First-principles data

When CrRhNi6 (Fmmm) is calculated with MACE-MPA-0 (machine-learned potential), the shear modulus (Hill average) is 94.42 GPa, the Young's modulus (Hill average) is 244.9 GPa, the Poisson's ratio (Hill average) is 0.297, the longitudinal speed of sound in a polycrystal is 5.993 km/s, the transverse speed of sound in a polycrystal is 3.221 km/s and the elastic Debye temperature is 473.5 K.

We ran DFT-PBEsol on Al₂TaC₂ (#15) and found that its density of states within about 0.4 eV of the Fermi level is 0.275 states/eV per atom.

When MgPb3S2SeTe (I4mm) (+1.6% uniaxial strain along [110], other dimensions held) is calculated with r2SCAN0, the theoretical band gap is 2.1 eV.

When InNbF₅ (#74) is calculated with DFT-PBEsol (remark: doubtful), the lattice constant c is 8.140 Å.

We ran r2SCAN+D3(BJ) on C10H4Br2N4S4 (P21/c) (at 1 GPa) and found that its lowest optical phonon at the zone centre (negative if imaginary) is 35.56 cm⁻¹.

We ran rMS-RPBEl on NbW2S4Se2 (P-3m1) and found that its density of states within about 0.2 eV of the Fermi level is 0.425 states/eV per atom.

We ran DFT-r2SCAN on Ba₂SnTiO₆ (#225) and found that its theoretical smallest direct gap is 3.452 eV.

When VCo₃Pd₂ (#12) (cell parameters taken from VCo₃Ni₂) is calculated with DFT-PBEsol, the mean distance to the nearest neighbour is 2.427 Å and the mean distance from the Pd site to its 12 nearest neighbours is 2.467 Å.

We ran DFT-r2SCAN on RbKCdO₂ (#107) and found that its mean electron mass is 0.71 electron masses.

When 21R-SiC (-1% [11̄00] uniaxial strain) is calculated with DFT-PBEsol, the lattice constant a is 3.060 Å, the lattice constant c is 52.94 Å, the density is 3.238 g/cm³, the mean distance to the nearest neighbour is 1.877 Å, the shortest distance from Si to its first shell of neighbours is 1.876 Å and the longest distance from Si to its first shell of neighbours is 1.893 Å. When unstrained SiC (21R (ccchcch stacking), R3m) is measured, a = 3.073, c = 52.78 Å (hexagonal axes). When unstrained SiC (hexagonal, P63mc) is measured, the density is 3.2 g/cm³ (300 K).

We ran DFT-PBEsol on Fe₅PtPd₃Ni (#99) (biaxial ε∥ = -1%, (100) plane) and found that its lattice constant c is 18.07 Å, its density is 11.23 g/cm³, its mean distance to the nearest neighbour is 2.574 Å, its shortest distance from Pd to its first shell of neighbours is 2.619 Å, its longest distance from Pd to its first shell of neighbours is 2.662 Å and its strain normal to the (100) plane is 0.641 %.

We ran GW (G0W0@HSE06) on BaCaAg2As2 (P-3m1) (-0.75% uniaxial strain along [11-20]) and found that its theoretical smallest direct gap is 0.483 eV.

We ran TPSS on BaRuN₃ (#12) (remark: doubtful: it includes the strain energy of another functional's geometry) and found that its energy of formation is -0.2 eV per atom.

When ZnRhTe (#216) (biaxial ε∥ = -2.4%, (110) plane) is calculated with PBEsol+DMFT, the largest lasting moment of a d shell in the paramagnet is 0.053 μB, the largest instantaneous moment of a d shell is 1.063 μB and the mass enhancement of the quasiparticles is 1.076.

When Mg5NbO6 (C2/m) is calculated with PET-OMat-S (machine-learned potential), the volume is 10 Å³ per atom.

We ran DFT-r2SCAN on LaCoGa₆ (#123) and found that its bulk modulus is 92 GPa.

We ran EAM (force field) on Pd₇Al (#139) and found that its bulk modulus is 169 GPa.

We ran DFT-r2SCAN on MoP2 (Cmc21) (+0.75% uniaxial strain along [100]) and found that its theoretical band gap is 0.0 eV. Experiment gives unstrained MoP2 (orthorhombic Cmc21) a band gap of 0 eV (metallic, no gap).

When BaCuAlH₆ (#216) is calculated with r2SCAN+D4, the volume is 12 Å³ per atom.

We ran r2SCAN+rVV10 on W₂ReS₄Se₂ (#8) (external pressure of 4 GPa) and found that its density of states within about 0.2 eV of the Fermi level is 0.449 states/eV per atom.

We ran DFT-PBEsol on SrAsP₂ (#2) (remark: doubtful: the gap is so narrow that the bands may be inverted) and found that its mean electron mass is 0.32 electron masses.

When TaTi₂S₂Se₄ (#8) (biaxial ε∥ = -1%, (001) plane) is calculated with r2SCAN+D3(BJ), the volume is 21 Å³ per atom.

When VCo₂Ge (#225) is calculated with DFT-HSE06 (remark: doubtful: a label or description may not fit the structure that was computed), the elastic constant C11 is 217.5 GPa and the elastic constant C12 is 234.3 GPa.

We ran SevenNet-0 (machine-learned potential) on inverse Heusler Mn₂CoGe (biaxial ε∥ = -0.75%, (001) plane) and found that its energy relative to the unstrained cell is 0.154 meV/atom and its mean in-plane stress, positive in tension is -0.267 GPa.